Computed values

* WMoSe<sub>4</sub> (space group P-6m2): vdW-DF-cx (remark: without LO-TO splitting) top optical phonon 346 cm⁻¹
* ZrTi<sub>3</sub>O<sub>8</sub> (space group P2/m): rigid-ion Morse (force field) (remark: without LO-TO splitting) top optical phonon 906 cm⁻¹
* RbKHgO<sub>2</sub> (space group I4mm), under uniaxial strain of -1.2% in the [001] direction: GGA-PBE (remark: without LO-TO splitting) top optical phonon 598 cm⁻¹
* platinum ditelluride, 2D slab, biaxially strained in plane by +1%: revPBE (remark: without LO-TO splitting) top optical phonon 170 cm⁻¹
* rutile tin dioxide (space group P4<sub>2</sub>/mnm), (001) biaxial strain, ε = +3%: MS2 (remark: without LO-TO splitting) top optical phonon 711 cm⁻¹ [lab value: unstrained SnO2 (rutile, P42/mnm): highest zone-centre phonon = 777 cm⁻¹ (single crystal, B2g mode)]
* Bi<sub>3</sub>Sb (space group Pm): PET-OMAD-S (machine-learned potential) (remark: without LO-TO splitting) top optical phonon 114 cm⁻¹
* KNaTa2O6 (space group P4/mmm): r²SCAN (remark: without LO-TO splitting) top optical phonon 885 cm⁻¹
* RbZn2BO3Br2 (space group R32): AM05 (remark: without LO-TO splitting) top optical phonon 1267 cm⁻¹
* HgCdSeTe (space group Pmm2), at the lattice parameters of HgZnSeTe: DFT-LDA (remark: without LO-TO splitting) top optical phonon 223 cm⁻¹
* RuHfSr$_{2}$O$_{6}$ (space group P4/mmm): SevenNet-0 (machine-learned potential) (remark: without LO-TO splitting) top optical phonon 703 cm⁻¹
* PtAu (space group P4/mmm), (110) biaxial strain, ε = -0.5%: PET-OMAD-S (machine-learned potential) (remark: without LO-TO splitting) top optical phonon 178 cm⁻¹
* PtNiSi<sub>2</sub> (space group Pmc2<sub>1</sub>), under 5 GPa: GGA-PBEsol (remark: without LO-TO splitting) top optical phonon 422 cm⁻¹
* YSc<sub>2</sub>GaN<sub>4</sub> (space group I4/mmm): GGA-PBE (remark: without LO-TO splitting) top optical phonon 507 cm⁻¹
* Co2Pd2Ni (space group R3m): PET-OMat-S (machine-learned potential) (remark: without LO-TO splitting) top optical phonon 271 cm⁻¹
* CdHgSe2 (space group P3m1), -2.4% uniaxial strain along [1-100]: Stillinger-Weber (force field) (remark: without LO-TO splitting) top optical phonon 252 cm⁻¹
* InN (space group F-43m): SCAN (remark: without LO-TO splitting) top optical phonon 487 cm⁻¹ [lab value: InN (F-43m): highest zone-centre phonon = 457 cm⁻¹ (film, Raman scattering)]